First-principles data

According to GGA-PBE, O4RuTi (space group P21/c) (at 10 GPa) has a magnetic moment of 0.08 Bohr magnetons per atom.
According to GGA-PBEsol, ordered Ta0.5Nb0.5C (space group P-6m2) (+4.5% shear strain between [11-20] and [1-100]) has a DOS near E_F (about ±0.2 eV) of 0.804 states/eV per atom, a mean magnitude of the group velocity on the Fermi surface of 3.438 10⁵ m/s, a strain energy of 11.54 meV atom⁻¹ and a shear stress of 7.238 GPa.
At the PW91 level, Ba2BiNbO6 (space group P4/mmm) (at 16 GPa) shows a theoretical E_gap of 0.00 eV. When Ba2BiNbO6 (double perovskite, R-3) is measured, the band gap is 2.8 eV (film, 300 K, UV-vis-NIR absorption).
According to GGA-PBE, NiCu (space group P-3m1) (on the lattice of NiPt) has a DOS near E_F (about ±0.2 eV) of 1.286 states/eV per atom, a mean magnitude of the group velocity on the Fermi surface of 2.359 10⁵ m/s, a DOS spin polarization near E_F of -68.70 % and a maximum atom-resolved spin moment of 0.607 Bohr magnetons.
According to GGA-PBE, LiZnC12 (space group P6/mmm) (on the lattice of LiMgC12) has a DOS near E_F (about ±0.4 eV) of 0.179 states/eV per atom, a stiffness matrix element C11 of 832.8 GPa, a stiffness matrix element C12 of 105.8 GPa, a stiffness matrix element C13 of 75.64 GPa, a stiffness matrix element C33 of -12.86 GPa and a stiffness matrix element C44 of 25.60 GPa.
According to PET-OMat-S (machine-learned potential), InN4ScY2 (space group P2/m) (-2.4% biaxial strain in the (001) plane, other dimensions held) has a strain energy of 20.76 meV atom⁻¹ and an average of the two in-plane principal stresses (tension taken as positive) of -10.74 GPa.
According to PET-MAD-S 1.6+D3(BJ) (machine-learned potential), Cl8HfSn (space group P2) (-4.5% uniaxial strain along [100]) has a V/N of 26.6 Å3/atom.
According to r2SCAN+D4, demicheleite-(Br) (bismuth sulfobromide) (+2% biaxial strain in the (010) plane, other dimensions held) has a theoretical E_g^dir of 2.383 eV. Experimentally, BiSBr (Pnma) has a smallest direct gap of 2.25 eV (nanostructure, optical absorption).